TiCuIn [P6_3/mmc]
functional: GGA-PBEsol
near-Fermi-level density of states (DOS, window half-width ≈ 0.2 eV): 0.895 states/eV per atom
Voigt–Reuss–Hill shear modulus: 57.64 GPa
Young's modulus E in the Hill approximation: 149.2 GPa
elastic stiffness c11: 212.0 GPa
elastic stiffness c12: 107.1 GPa
elastic stiffness c13: 69.36 GPa

β-Si3N4 [P63/m], +1.5% biaxial strain in the (0001) plane
functional: r²SCAN
average volume per atom: 11 Å³ per atom
observed: unstrained Si3N4 (P63/m): volume 10.42 Å³/atom (diffraction)